Computed values

ScGaAlN3 [I4mm] by HSE06 → calculated VBM–CBM gap 1.97 eV
FrCdCl3 [P63/mmc] by r²SCAN+SOC → calculated VBM–CBM gap 4.32 eV
cubic V3 W5 [Im-3m], -1.5% equibiaxial strain in (110) by HSE06 → calculated VBM–CBM gap 0.00 eV
rhombohedral Na1 Pt2 Se3 [R-3m] by HSE06 → calculated VBM–CBM gap 1.46 eV
AuIn2 [Fm-3m], +0.75% uniaxial strain along [110] by PBEsol → calculated VBM–CBM gap 0.00 eV [experimental value: unstrained AuIn2 (Fm-3m): band gap = 0 eV (a metal, no gap)]
orthorhombic Cd3 S1 Te3 Zn1 [Pmm2] by r2SCAN → calculated VBM–CBM gap 0.85 eV
tetragonal Ag1 O4 Sb1 Zn1 [I-4] by HSE06 → calculated VBM–CBM gap 1.95 eV
C40 VSi₂ [P6₂22], +1.2% strain applied along the [11-20] axis by OFR2 → calculated VBM–CBM gap 0.00 eV [experimental value: unstrained VSi2 (P6222): band gap = 0 eV (a metal, no gap)]
rhombohedral Ge3 Hf3 N8 [R-3m], +3% equibiaxial strain in (11-20) by PBE0 → calculated VBM–CBM gap 2.94 eV
tetragonal As3 Cd4 Cs1 [P4/mmm] by PBE0 → calculated VBM–CBM gap 1.31 eV
BS [Fm-3m] by rev-vdW-DF2 → calculated VBM–CBM gap 0.00 eV [experimental value: BS (rhombohedral layered r-BS, R-3m): band gap = 3.1 eV (powder, 300 K, UV-visible absorption spectroscopy)]
monoclinic Cd3 Ge2 Si2 Sr2 Zn1 [C2] by PBEsol → calculated VBM–CBM gap 0.00 eV